- Al6AsSb5 (space group Cm): DD-RSH-CAM theoretical width of the largest electronic gap close to EF 1.528 eV, theoretical ε(lowest unoccupied) − ε(highest occupied) 1.528 eV
- beta-BiTaO₄: r²SCAN theoretical width of the largest electronic gap close to EF 3.385 eV, theoretical ε(lowest unoccupied) − ε(highest occupied) 3.385 eV [expt.: band gap = 3.06 eV (powder, UV-vis diffuse reflectance)]